Crystal  Symmetry  Case  Method  Remark  Calculated direct band gap [eV]  measured
SiSn  Imm2  (100) surface, 4.2 Å film, hydrogen-capped  r²SCAN  -  2.095  -
Sb₂Te₃  Pnma, orthorhombic  2D sheet, N = 2 layers  PBE+D3(BJ)  -  0.664  -
Cd5S3Se2  R-3m  -  r2SCAN+D4  -  0.578  -
CaBe₂As₂  P-3m1, trigonal  (11-20)-oriented surface, t_film = 5.8 Å  HSE06@PBE  -  1.827  -
Sb₃GaSeS₃Te₂  Cm, monoclinic  2D sheet, 1-layer  HSE06@PBE  -  0.959  -
NaBH4  P42/nmc  (001) surface, 8.7 Å film  HSE06  -  6.907  -
PtSnS  P2₁3, cubic  -  HSE06  -  1.427  -
β-ZrNCl  -  -  HSEsol  -  3.205  smallest direct gap = 3.4 eV (at an unstated temperature, by optical absorption)
ZrOSe  P2₁3, cubic  -  HSE03  -  3.383  -
KLuS2  R-3m  (11-20) surface, 6.0 Å film  PBE  -  1.907  -
ordered HfS₀.₅Se₁.₅  Pm, monoclinic  -  HSE06@PBE  -  1.544  HfS0.5Se1.5 (alloy, P-3m1): band gap = 1.35 eV (300 K, optical absorption edge)
rock-salt GaN  Fm-3m, cubic  (001)-oriented surface, t_film = 6.3 Å  r²SCAN  doubtful: the gap is so narrow that the bands may be crossed or inverted  1.721  bulk GaN (wurtzite, P63mc): band gap = 3.5 eV